* Ga3AlB2N6 [Amm2, #38], at 2 GPa: vdW-DF-cx volume 11.6 Å³ per atom
* orthorhombic perovskite BaTiO3: rigid-ion Morse (force field) (remark: doubtful) volume 12.8 Å³ per atom [observed: volume = 12.87 Å³/atom (diffraction)]
* lithium niobium bismuth oxide (Li2NbBiO6) [R3, #146], +2% biaxial strain in the (0001) plane: GGA-PBEsol volume 13.3 Å³ per atom
* Mg2PdZn intermetallic [P4/mmm, #123], -1% uniaxial strain along [110]: GGA-PBEsol volume 16.2 Å³ per atom